hybrid DFT (HSE06) gives Mg5STe4 (Imm2) a calculated band gap of 2.84 eV.

hybrid DFT (HSE06) gives the Ba2CuO3(100) surface (Immm) (thickness t = 5.6 Å) a calculated band gap of 0.00 eV.

PBEsol+DMFT predicts that MnCoAl (P4/nmm) has a calculated band gap of 0.00 eV.

r²SCAN+SOC predicts that the In4Sn5(010) surface (C2/m) (thickness t = 9.6 Å) has a calculated band gap of 0.00 eV.

HSE12s predicts that the MgYbGa4(11-20) surface (P-6m2) (thickness t = 4.4 Å) has a calculated band gap of 0.00 eV.

hybrid DFT (HSE06) gives the (100) surface of ScAgGa (Immm) (4.5 Å film) a calculated band gap of 0.00 eV.

DFT (LDA) predicts that stibnite Sb2S3 (Pnma) has a calculated band gap of 0.96 eV. As measured, it has a band gap of 1.7 eV (orthorhombic stibnite, single crystal, optical absorption).

HISS gives the (100) surface of In4GaP2As3 (C2) (18.7 Å film) a calculated band gap of 1.65 eV.